Calculated properties

- (110) rock-salt LaSe surface (space group Fm$\bar{3}$m), 12.7 Å thick film: DFT-LDA work function 2.7 eV
- (010) PdPtSi$_2$ surface (space group Pmn2$_1$), 16.6 Å thick film: vdW-DF calculated electronic band gap 0.0 eV
- wurtzite ZnSe (space group P6$_3$mc): HSE06+D3(BJ) calculated minimum direct energy gap 2.341 eV [measured: band gap 2.8 eV (wurtzite)]
- Al$_3$ScO$_6$ (space group P$\bar{3}$m1): optB88-vdW calculated electronic band gap 4.1 eV
- GaVC₂ (space group P6₃mc), (101̄0) face, 5.7 Å slab: DFT (PBE) surface formation energy 1.2 J/m^2
- NbSe$_2$ (space group P6$_3$/mmc), nanosheet, 3-layer stack: DFT-LDA work function 5.8 eV [measured: NbSe2 (P63/mmc): work function 5.9 eV]
- α-Bi$_2$Te$_3$, nanosheet, 2-layer stack: HSE06@PBE calculated electronic band gap 1.0 eV [measured: Bi2Te3 (R-3m): band gap 0.1 eV (film, 2 layers, Scanning tunnelling spectroscopy)]
- TaAsO5 (space group Pnma), neutral As-on-Ta antisite, 28-atom cell, from the pure elements: DFT-LDA (remark: doubtful: it includes the strain energy of another functional's geometry) formation energy 8.8 eV
- (110) SnHfO$_4$ surface (space group I4$_1$md), 4.8 Å thick film: r2SCAN meta-GGA ionization potential (IP) 8.1 eV
- Sr3Hg2 (space group P4/mbm), neutral Sr vacancy (4-fold site), 30-atom cell: DFT (PBE) density of states N(E) averaged over approximately E$_F$ ± 0.4 eV 0.843 states/eV per atom
- MgZn5O6 (space group P-4m2): r2SCAN meta-GGA (remark: doubtful: it includes the strain energy of another functional's geometry) mixing enthalpy with respect to Pm$\bar{3}$n MgO and Pm$\bar{3}$n ZnO -2.782 meV per atom
- 2H-WSe$_2$, neutral W-on-Se antisite ($\mathrm{W_{Se}}$), 24-atom supercell at +0.5% (0001) epitaxial strain: HSE06 hybrid DFT (remark: doubtful) net spin magnetic moment per cell 0.500 μ_B, largest local spin magnetic moment μ$_{spin}$ 0.581 μ_B